Q: What does HSE06 give for copper cadmium indium selenide (CuCd2InSe4) in Cm (ε_biax = +2% in the (010) plane)?
A: The calculated band gap E_g is 0.6 eV.
When unstrained CuCd2InSe4 (alloy, F-43m) is measured, the band gap is 1.05 eV.

Q: What does PBEsol give for intermetallic LiIrNiGa in Imm2?
A: The calculated band gap E_g is 0.0 eV.

Task: estimate the HSE06 result for Hf3NbC4 in Pm-3m.
Answer: calculated band gap E_g 0.0 eV

Q: What does r²SCAN+D3(BJ)-ATM give for cesium palladium oxide (Cs2PdO2) in Cmc2_1?
A: The calculated band gap E_g is 1.1 eV.